According to DD-RSH-CAM, P incorporated on the O sublattice (site 2 of 3) in Al2BiLaO6 (space group Imm2) (doped with 16.7% phosphorus) has a calculated largest spacing between adjacent energy levels near the Fermi level of 1.084 eV and a calculated E_LUMO − E_HOMO of 0.000 eV. According to DFT-PBEsol, As incorporated on the Te sublattice (site 1 of 3) in Zn4HgTe5 (space group I-4m2) (1/25 substitution) has an energy of substitution of 1.09 eV. According to r2SCAN+D3(BJ), TiZr3SeTe7 (space group P3m1) has a unit-cell parameter a of 3.908 Å and a unit-cell parameter c of 26.37 Å. At the LAK level, dicalcium stannate (space group Pbam) shows a calculated largest spacing between adjacent energy levels near the Fermi level of 3.670 eV and a calculated E_LUMO − E_HOMO of 3.670 eV. In experiments on it, the band gap is 5.05 eV. According to DFT-HSE06, a neutral Si-on-C antisite defect (next to 1 Si and 3 Ti) in TiSi2C3 (space group P3m1) (calculated in a cell of 54 atoms) has a calculated largest spacing between adjacent energy levels near the Fermi level of 1.521 eV and a calculated E_LUMO − E_HOMO of 1.521 eV. According to DFT-r2SCAN, Sc5Y2N7 (space group C2/m) (remark: doubtful) has an electron effective mass m* of 0.23 mₑ. At the DFT-r2SCAN level, L12 CoNi3 (space group Pm-3m) shows a net spin moment of 1.04 μB/atom. As measured, CoNi3 (Fm-3m) has a saturation moment per atom of 0.9 μB (extrapolated to 0 K and infinite field, magnetic induction). According to DFT-r2SCAN, Cu2Ni4Co (space group C2/m) has a N(E) within ~0.4 eV of EF of 0.938 states/eV per atom, a spin polarisation of the electronic states near the Fermi level of -67.10 %, a largest on-site spin moment of 2.033 Bohr magnetons and a mixing enthalpy with respect to C2/m Co5Cu2 and C2/m Ni5Cu2 of -3.020 meV/atom. According to MS-PBEl, Ni3Si4 (space group C2/m) has a N(E) within ~0.2 eV of EF of 0.324 states/eV per atom. At the DFT-PBEsol level, Al5Cr4 (space group I4/mmm) shows a ρ_calc of 4.762 g/cm³, a mean nearest-neighbor separation of 2.528 Å, a unit-cell parameter a of 7.910 Å, a unit-cell parameter c of 3.823 Å and an average bond length from Cr to its 12 closest atoms of 2.627 Å. At the DFT-HSE06 level, Te incorporated on the S sublattice in Be2SSe (space group P-4m2) (1/16 substitution) shows an energy of substitution of 1.81 eV. According to DFT-r2SCAN, the (100) face of MgCs2Br4 (space group I4/mmm) (8.0 Å thick layer) has an ionisation energy of 5.57 eV. At the DFT-HSE06 level, a neutral vacant N site (site 6 of 8) in ZnN6 (space group C2) (calculated in a cell of 42 atoms) shows a calculated largest spacing between adjacent energy levels near the Fermi level of 2.452 eV, a calculated E_LUMO − E_HOMO of 2.452 eV, a total spin moment ms of the cell of 1 Bohr magnetons and a largest on-site spin moment of 0.203 Bohr magnetons. At the PET-OMat-S (machine-learned potential) level, PtIr2Ge4 (space group C2/m) shows a bulk modulus B0 of 109 GPa. At the DFT-HSE06 level, a freestanding sheet of Pd2MnO6 (space group P-31m) (1-layer) shows a conduction band minimum below the vacuum level of 6.02 eV. At the DFT-PBEsol level, the (001) face of orthorhombic CsO4I (space group Pnma) (21.6 Å thick layer) shows a surface energy of 0.09 J m⁻². According to DFT-HSE06, americium(III) oxychloride (space group P4/nmm) has a largest on-site spin moment of 5.380 Bohr magnetons. According to SevenNet-l3i5 (machine-learned potential), Ga2W3Nb3 (space group R32) has an average volume per atom of 16.6 Å³ per atom. According to DFT-HSE06, the (001) face of AuCsTeSe2 (space group C2/c) (3.6 Å thick layer) has a surface energy of 0.07 J m⁻². According to DFT-PBEsol, the (100) face of Al2Sc2La (space group P4/mbm) (12.8 Å thick layer) has an E_vac − EF of 3.93 eV. At the DFT-HSE06 level, Cu incorporated on the Ti sublattice in antiferrodistortive strontium titanium trioxide (1/8 substitution) shows a calculated largest spacing between adjacent energy levels near the Fermi level of 1.919 eV and a calculated E_LUMO − E_HOMO of 0.000 eV. In experiments on undoped SrTiO3 (perovskite, I4/mcm), the band gap is 3.26 eV (single crystal, 3 K, optical absorption). According to r2SCAN+rVV10, Si incorporated on the Ti sublattice in 1T-titanium(IV) selenide (space group P-3m1) (1/9 substitution) has an energy of substitution of 3.22 eV. At the DFT-PBEsol level, the (11-20) face of AlZnNi4Hf2 (space group P-3m1) (10.1 Å thick layer) shows a N(E) within ~0.2 eV of EF of 0.669 states/eV per atom. According to optPBE-vdW, the (100) surface of NiAuSn6 (space group C2/m) (9.4 Å film) has a N(E) within ~0.2 eV of EF of 0.406 states/eV per atom.